Simulation summary

When Ruddlesden-Popper SnBa2O4 (I4/mmm) (+3% biaxial strain in the (001) plane) is calculated with PBEsol, the lattice constant a is 4.288 Å, the lattice constant c is 13.01 Å, the density is 6.348 g/cm³, the mean distance to the nearest neighbour is 2.229 Å, the shortest distance from O to its first shell of neighbours is 2.043 Å and the longest distance from O to its first shell of neighbours is 2.144 Å. Experimentally, SnBa2O4 (I4/mmm) has a density of 6.4 g/cm³ (nanostructure, experimental, nanocrystalline powder, hydrostatic in toluene). Experimentally, unstrained SnBa2O4 (I4/mmm) has a = 4.13, c = 13.27 Å (diffraction).

When Bi3SbSTe5 (P1) (+2.25% shear strain between [010] and [100]) is calculated with PBE+D3, the calculated band gap is 0.25 eV.